According to SCAN, ZrIn2 (Fddd) has a formation energy of -0.2 eV per atom. When ZrIn2 (I41/amd) is measured, the formation enthalpy is -114.6 kJ/mol (298 K, drop solution calorimetry in liquid aluminium).
At the r2SCAN+D4 level, TlGa3O4Cl4 (Fmm2) shows a formation energy of -1.5 eV per atom.
At the HSE06 level, Al3GaPAs2Sb (P1) shows a formation energy of -0.5 eV per atom.
According to r²SCAN, Ge3Pb5 (P-43m) has a formation energy of 0.2 eV per atom.